Simulation summary

- Ni6HfGe4 (space group P-6m2, hexagonal): vdW-DF-cx volume 13 Å³/atom
- tetragonal scheelite bismuth vanadate: PBEsol volume 13 Å³/atom; vs experiment: BiVO4 (Pbcn): volume 13.46 Å³/atom (diffraction)
- TaWRhNi5 (space group Amm2, orthorhombic): r2SCAN volume 12 Å³/atom
- ordered Mo0.5W0.5O3 (space group P4mm, tetragonal), uniaxial [110] strain of -1.6%: PBEsol volume 14 Å³/atom
- TiTa7 (space group P4/mmm, tetragonal): GAM volume 18 Å³/atom
- Ca2Fe2N3 (space group C2/m, monoclinic): PBEsol volume 12 Å³/atom
- Mn2CoAl3 (space group P4/mmm, tetragonal), -1.5% isotropic strain within the (001) plane: PBEsol volume 12 Å³/atom
- α′-Ag3In: PBEsol volume 18 Å³/atom; vs experiment: volume 17.79 Å³/atom (diffraction)
- TaMnNi5Rh (space group Pmmm), +1.6% uniaxial strain along [010]: MS1 volume 12 Å³/atom
- Ca4N2Se (space group Cmcm): r2SCAN volume 20 Å³/atom
- FeNi (space group Pmma, orthorhombic): MACE-MPA-0 (machine-learned potential) volume 11 Å³/atom; vs experiment: FeNi (P4/mmm): volume 11.49 Å³/atom (diffraction)
- La3Ru2Ga3 (space group C2/m, monoclinic): PBEsol volume 23 Å³/atom